DFT-PBEsol predicts that a neutral Nb vacancy (V_Nb) in Al6WNb [No. 123] (32-atom simulation cell) (remark: doubtful: the average over energy may be far from the value at the Fermi level itself, and can even change the other way) has a density of states N(E) averaged over approximately EF ± 0.4 eV of 0.393 states/eV per atom.

MACE-MPA-0 (machine-learned potential) gives a neutral Ta vacancy in TiTaRu2 [Fm-3m] (32-atom cell, from the pure elements) a ΔEf of 1.60 eV.

DFT-PBE predicts that TiO2-B (100) (17.6 Å thick layer) has an ionization potential (IP) of 7.45 eV. Measurements on TiO2 (phase not stated) find an ionisation energy of 7.3 eV.

RPBE+D3 gives cubic CdTe (110) (9.4 Å thick layer) (remark: doubtful: it includes the strain energy of another functional's geometry) a surface energy γ of 0.34 J m-2.

DFT-PBEsol predicts that SnPb2S2Te (11-20) [No. 156] (4.3 Å thick layer) has an ionization potential (IP) of 4.53 eV.

LAK predicts that a neutral C vacancy (V_C) in HfTiCN [No. 160] (28-atom simulation cell) has a density of states N(E) averaged over approximately EF ± 0.4 eV of 0.298 states/eV per atom.

DFT-PBE predicts that In4AgNi5CoPd [No. 25] has a ΔHf of 0.03 eV atom⁻¹.

AM05 gives BiAg3Se3 [No. 161] a ΔHf of -0.08 eV atom⁻¹.

PET-OMat-S (machine-learned potential) gives ordered Ga0.25Al0.75 [No. 65] a volume of 16.9 Å³/atom.

DFT-PBEsol predicts that the (110) surface of B2 ScCd [Pm-3m] (9.9 Å film) has a surface energy γ of 1.30 J m-2.

DFT-PBE predicts that NbTaSe3 (010) [No. 11] (6.9 Å thick layer) has a density of states N(E) averaged over approximately EF ± 0.2 eV of 0.481 states/eV per atom.

PW91 predicts that MnLi3O2F2 [No. 65] has a largest atomic spin magnetic moment of 3.444 Bohr magnetons.

PET-MAD-S 1.6 (machine-learned potential) predicts that cristobalite-type GeO2 (001) [No. 92] (5.4 Å thick layer) has a surface energy γ of 1.69 J m-2.

vdW-DF-C09 predicts that InY2 (11-20) [No. 194] (10.6 Å thick layer) has a density of states N(E) averaged over approximately EF ± 0.2 eV of 1.169 states/eV per atom.

DFT (r2SCAN) gives the (010) surface of Ga3Al2As4Sb [Imm2] (4.1 Å film) (remark: doubtful: it includes the strain energy of another functional's geometry) a surface energy γ of 0.57 J m-2.

DFT-PBE predicts that a neutral Ni vacancy (V_Ni) in NiPtSi2 [No. 31] (32 atoms per supercell, pure elements as reference) has a ΔEf of 1.78 eV.

hybrid DFT (HSE06) gives a neutral Ge vacancy (V_Ge) (next to 1 S and 2 Se) in ordered Sn0.25Ge0.75S0.25Se0.75 [No. 6] (32-atom simulation cell) a computed largest gap near EF of 1.118 eV and a computed HOMO-LUMO gap of 0.097 eV.

DFT-PBEsol predicts that VScNO (11-20) [No. 160] (6.0 Å thick layer) (remark: doubtful) has a surface energy γ of 2.22 J m-2.

SevenNet-0 (machine-learned potential) gives the (110) surface of tetragonal zircon BiVO4 [I41/amd] (10.5 Å film) a surface energy γ of 0.46 J m-2.

DFT-PBEsol predicts that fluorite CdF2 has a volume of 13.0 Å³/atom. Experiment gives CdF2 (Fm-3m) a volume of 13.03 Å³/atom (diffraction).

DFT (r2SCAN) predicts that Li4NCl [No. 166] (remark: doubtful: it includes the strain energy of another functional's geometry) has a ΔHf of -1.02 eV atom⁻¹.

PBE+D3(BJ) predicts that a two-dimensional structure of Sn2GeTe2Se4 (remark: doubtful: it includes the strain energy of another functional's geometry) has a ΔHf of -0.10 eV atom⁻¹.

DFT-PBEsol predicts that Cu3AuO2 (0001) [No. 166] (11.6 Å thick layer) (remark: doubtful: the gap is so narrow that the bands may be crossed or inverted) has a computed Eg^dir of 0.152 eV.

MACE-MPA-0 (machine-learned potential) gives neutral antisite Ti on the Zr sublattice (Ti_Zr) in ordered Zr0.5Ti0.5N [No. 166] (32 atoms per supercell, pure elements as reference) a ΔEf of 0.07 eV.

DFT-PBEsol predicts that ordered Sc0.25In0.5Al0.25N [No. 8] has a modulus of rigidity (Hill average) of 56.68 GPa, a polycrystalline Young's modulus (Hill) of 151.1 GPa, a νH of 0.333, a vL (polycrystal) of 6.473 km/s and an isotropic aggregate VS of 3.242 km/s.

DFT (r2SCAN) gives Ti3CN2 (001) [No. 71] (13.5 Å thick layer) a density of states N(E) averaged over approximately EF ± 0.2 eV of 0.374 states/eV per atom.

GFN1-xTB (tight binding) predicts that CSi2 [P-3m1] (remark: doubtful: it relaxed to a cell whose proportions differ from the given one's by over 8%) has a density of states N(E) averaged over approximately EF ± 0.4 eV of 0.163 states/eV per atom.

DFT-PBE predicts that W7Na [No. 115] has a volume of 16.5 Å³/atom.

DFT-PBE gives Heusler ScCu2In [Fm-3m] a density of states N(E) averaged over approximately EF ± 0.2 eV of 0.358 states/eV per atom and a mean carrier speed at the Fermi energy of 5.997 10⁵ m/s.

vdW-DF-cx gives InCuO2 (11-20) [No. 160] (7.0 Å thick layer) an E_vac − E_CBM of 4.55 eV.

DFT (r2SCAN) gives a Ga substitutional on Si (Ga_Si) (site 4 of 5) in SnSi5Ge6 [No. 6] (on 1 of 10 sublattice sites) an a-axis lattice constant of 6.926 Å, a b-axis length of 3.979 Å, a unit-cell edge length c of 9.806 Å, an avg. dopant–NN distance (4 neighbors) of 2.435 Å and a ΔV/V (per-atom volumes) of 0.511 %.

PBE+D3(BJ) predicts that a two-dimensional structure of InSbSeTe2 [No. 160] (3-layer) (remark: doubtful) has an ionization potential (IP) of 5.17 eV.